ScAl₅N₆ (P31m)
functional: GGA-PBE
density: 3.258 g/cm³
nearest-neighbor distance averaged over all atoms: 1.913 Å
unit-cell parameter a: 5.551 Å
c-axis length: 5.040 Å
average distance between Al and its 4 nearest neighbours: 1.911 Å
average distance between Sc and its 4 nearest neighbours: 2.104 Å

BaSrIn₂O₅ (Cc), neutral indium vacancy defect (6-fold site), supercell size: 36 atoms, reference: pure elements
functional: GGA-PBE
defect formation enthalpy ΔH_f: 7.16 eV

RuPd₃ (Pm3̄m)
functional: GGA-PBEsol
mixing enthalpy (reference states: Pd and Ru, both in space group Fm3̄m): 179.3 meV atom⁻¹
Poisson's ratio (Hill): 0.317
polycrystalline P-wave velocity: 5.505 km/s
polycrystalline shear wave velocity: 2.851 km/s
Debye temperature Θ_D from the average sound velocity: 391.7 K

AgCd (P-6m2)
functional: PET-MAD-S 1.6 (machine-learned potential)
formation energy from the elements: -0.06 eV/atom
measured: AgCd (Pm-3m): formation enthalpy -18 kJ/mol

AlSc2InN4 (P2/m)
functional: PET-MAD-S 1.6 (machine-learned potential)
V/N: 10.9 Å^3/atom

KTl₂Bi (Fm3̄m), (110) facet, 5.8 Å thick layer
functional: GGA-PBE
nearest-neighbor distance averaged over all atoms: 3.467 Å
film thickness (nucleus to nucleus): 3.746 Å
shortest interatomic distance: 3.371 Å

SnGeBi₂Sb₂Te₈, ultrathin sheet
functional: GGA-PBEsol
remark: doubtful
electron affinity χ: 4.36 eV

zinc-blende GaP (F-43m), (110) surface, 9.6 Å film
functional: PBE+D3(BJ)
VBM depth below vacuum: 5.33 eV
measured: ionisation energy 5.95 eV ((110) face)

In2SeS (R3m), sheet, 2 layers
functional: rVV10
remark: doubtful
VBM depth below vacuum: 6.15 eV

Hf₂ZrS₄Te₂, neutral zirconium antisite on the hafnium site in a sheet, 36-atom simulation cell
functional: r2SCAN meta-GGA
z_max − z_min of the atomic positions: 3.747 Å
mean outward relaxation of the nearest neighbours around the defect: 0.022 Å
maximum change in position of a host atom: 0.025 Å

PbSiAs₂ (R3m)
functional: PBE+D3(BJ)
remark: without LO-TO splitting
highest optical phonon frequency at Γ: 438 cm^-1

α-quartz GeO2 (P3121), (0001) surface, 7.5 Å film
functional: r2SCAN meta-GGA
electron affinity χ: 5.14 eV